{"compound": "Ag2Te4O11", "space_group": "No. 2", "method": "DFT-HSE06", "low-frequency dielectric constant": 20.8}
{"compound": "Hf3SnO8", "space_group": "No. 1", "method": "DFT-r2SCAN", "low-frequency dielectric constant": 18.0, "measured": "Hf3SnO8 (alloy, Pbcn): static permittivity = 13 (dielectric measurement)"}
{"compound": "La3VO6", "space_group": "No. 36", "method": "r²SCAN, with HSE06's ε∞", "low-frequency dielectric constant": 20.4}
{"compound": "ordered Hf0.75Zr0.25O2", "space_group": "No. 2", "method": "DFT-HSE06", "low-frequency dielectric constant": 17.4}
{"compound": "Ba2LaSbO6", "space_group": "No. 148", "method": "DFT-HSE06", "low-frequency dielectric constant": 24.0, "measured": "static permittivity = 15.8 (polycrystal, resonant modes of a filled microwave cavity)"}
{"compound": "La7Ag8GaO16", "space_group": "No. 8", "method": "B3LYP", "low-frequency dielectric constant": 13.1}
{"compound": "NdHfSbO6", "space_group": "P312", "method": "DFT-HSE06", "low-frequency dielectric constant": 15.4}
{"compound": "In6MoO12", "space_group": "No. 148", "method": "DFT-r2SCAN", "low-frequency dielectric constant": 73.0}
{"compound": "SrNi2(AsO4)2", "space_group": "R-3", "method": "r²SCAN+U, with HSE06's ε∞", "low-frequency dielectric constant": 14.9}
{"compound": "Mg2SnGeN4", "space_group": "No. 31", "method": "DFT-HSE06", "low-frequency dielectric constant": 8.8}
{"compound": "hexagonal La2O3", "method": "DFT-HSE06", "low-frequency dielectric constant": 26.4, "measured": "static permittivity = 30 (approximate)"}
{"compound": "CaWO4", "space_group": "No. 13", "method": "r²SCAN+U", "low-frequency dielectric constant": 13.3, "measured": "CaWO4 (I41/a): static permittivity = 10 (ceramic, microwave frequency)"}
{"compound": "tetragonal YPO4", "method": "DFT-HSE06", "low-frequency dielectric constant": 8.6, "measured": "static permittivity = 8.1 (xenotime, natural mineral)"}
{"compound": "La2MgGeO6", "space_group": "R-3", "method": "DFT-HSE06", "low-frequency dielectric constant": 26.6}
{"compound": "Nd3FeO6", "space_group": "Cmc21", "method": "r²SCAN, with HSE06's ε∞", "low-frequency dielectric constant": 14.3}
{"compound": "RbY(SeO4)2", "space_group": "I-4", "method": "DFT-r2SCAN", "low-frequency dielectric constant": 15.4}
{"compound": "BaNiTeO6", "space_group": "No. 149", "method": "r²SCAN+U", "low-frequency dielectric constant": 10.5}
{"compound": "ordered Ge0.25Si0.75O2", "space_group": "No. 154", "method": "DFT-HSE06", "low-frequency dielectric constant": 4.7}
{"compound": "pyrite-type CdSe2", "space_group": "Pa-3", "method": "r²SCAN+rVV10", "low-frequency dielectric constant": 15.5}
{"compound": "Zn3Mo2O9", "space_group": "P21/m", "method": "DFT-HSE06", "low-frequency dielectric constant": 9.4}
{"compound": "cubic perovskite BaSnO3", "method": "DFT-r2SCAN", "low-frequency dielectric constant": 18.3, "measured": "static permittivity = 18 (298 K, at 2.5 MHz)"}
{"compound": "γ-TeO2", "method": "DFT-HSE06", "low-frequency dielectric constant": 14.0, "measured": "TeO2 (P41212): static permittivity = 23.4 (single crystal, 298 K)"}
{"compound": "MgAl2O4 spinel", "space_group": "Fd-3m", "method": "DFT-HSE06", "low-frequency dielectric constant": 8.0, "measured": "static permittivity = 8.4 (spinel, single crystal, 298 K, at 1 MHz)"}
{"compound": "wolframite-type GaTaO4", "method": "DFT-HSE06", "low-frequency dielectric constant": 21.1}